First-principles data

| Crystal | Symmetry | System | Method | Remark | Result | lab value |
|---|---|---|---|---|---|---|
| rock-salt MgO | - | +2.25% uniaxial strain along [111] | WC | - | volume 9.5 A^3/atom | unstrained MgO (Fm-3m): volume 9.34 Å³/atom (296 K, diffraction) |
| ordered Ba0.5Ca1.5SnBi | Fmmm | - | r²SCAN+SOC | doubtful: it includes the strain energy of another functional's geometry | mixing enthalpy with respect to P4/mmm Ca2SnBi and P4/mmm Ba2SnBi 52.32 meV/atom | - |
| CaSn2S3 | I4/mmm | - | DFT (PBEsol) | - | formation energy per atom -1.04 eV/atom | - |
| Cu5Ge | R32 | - | MACE-MPA-0 (machine-learned potential) | - | volume 12.5 A^3/atom | - |
| ordered Mg0.25Hg0.75O | I4/mmm | - | r2SCAN meta-GGA | - | volume 13.6 A^3/atom | - |
| Zr2TiV3O2 | Imm2 | - | PET-OMat-S (machine-learned potential) | doubtful: the cell is unstable against strain in DFT | bulk modulus K 108 GPa | - |
| ordered KLi2P0.5Sb0.5 | Pmm2 | - | DFT (PBEsol) | - | lowest Γ-point phonon frequency excluding acoustic modes (imaginary reported as negative) 62.82 cm-1 | - |
| Nb2Pd | Fmmm | +0.5% biaxial strain in the (100) plane | r2SCAN meta-GGA | - | a 3.567 angstrom; lattice parameter b 4.320 angstrom; c-axis lattice parameter 13.11 angstrom; density ρ 9.610 g/cm3; mean nearest-neighbor separation 2.783 angstrom; minimum first-shell distance around Nb 2.783 angstrom | - |
| NbWRhAl | P4mm | - | DFT (PBEsol) | - | lowest Γ-point phonon frequency excluding acoustic modes (imaginary reported as negative) 95.04 cm-1 | - |
| MgAu3B | Amm2 | - | HSE06 hybrid DFT | - | average DOS within approximately ±0.2 eV of the Fermi level 0.268 states/eV per atom | - |
| open-framework Si (Si24) | Cmcm | -0.8% uniaxial strain along [010] | BEEF-vdW | without LO-TO splitting | highest phonon wavenumber at q = 0 (without LO–TO splitting) 529 cm-1 | unstrained Si (diamond cubic, Fd-3m): highest zone-centre phonon 520.4 cm⁻¹ (Raman spectroscopy) |
| TiTaNb6 | Amm2 | - | DFT (PBEsol) | - | room-temperature resistivity 39.2 micro-ohm cm | - |
| CaAl2As2 | R-3m | - | SevenNet-0 (machine-learned potential) | - | formation energy per atom -0.67 eV/atom | - |
| InGa3Al2As6 | Pmm2 | - | HSE06 hybrid DFT | - | calculated E_gap 1.41 eV | - |
| MnC2N2SeS | Cm | - | r²SCAN+rVV10 | not the ground state | volume 18.4 A^3/atom | - |
| LaAgPt2Tl2 | Cccm | - | HSE06 hybrid DFT | without LO-TO splitting | highest phonon wavenumber at q = 0 (without LO–TO splitting) 188 cm-1 | - |
| Sb2SSe2 | C2/m | - | rVV10 | - | volume 28.1 A^3/atom | - |
| SrIrAl4Si2 | P4/mmm | - | PET-OMAD-S (machine-learned potential) | - | shear modulus (VRH average) 52.69 GPa; Young's modulus (Voigt–Reuss–Hill average) 131.8 GPa; C11 148.7 GPa; C12 51.81 GPa; C13 60.13 GPa; C33 150.3 GPa | - |
| V4MoAl | P4/mmm | - | rev-vdW-DF2 | doubtful: it includes the strain energy of another functional's geometry | formation energy per atom -0.12 eV/atom | - |
| La6IrO12 | R-3 | - | r2SCAN meta-GGA | - | formation energy per atom -3.13 eV/atom | - |
| Sr3SeTe2 | P-3m1 | - | DFT-LDA | - | calculated minimum direct band gap 2.183 eV | - |
| Ti2AlN MAX phase | - | +1.12% shear strain between [0001] and [11-20] | optB88-vdW | - | average DOS within approximately ±0.2 eV of the Fermi level 0.477 states/eV per atom; total energy per atom referenced to zero strain 0.655 meV/atom; shearing stress (τ) 1.425 GPa | - |
| ScTaO4 | C2/m | - | r2SCAN meta-GGA | - | electron effective mass m* 0.94 m_0 | - |
| AlZr3 | Pmm2 | - | MS1 | - | volume 21.4 A^3/atom | AlZr3 (Pm-3m): volume 21.18 Å³/atom (diffraction) |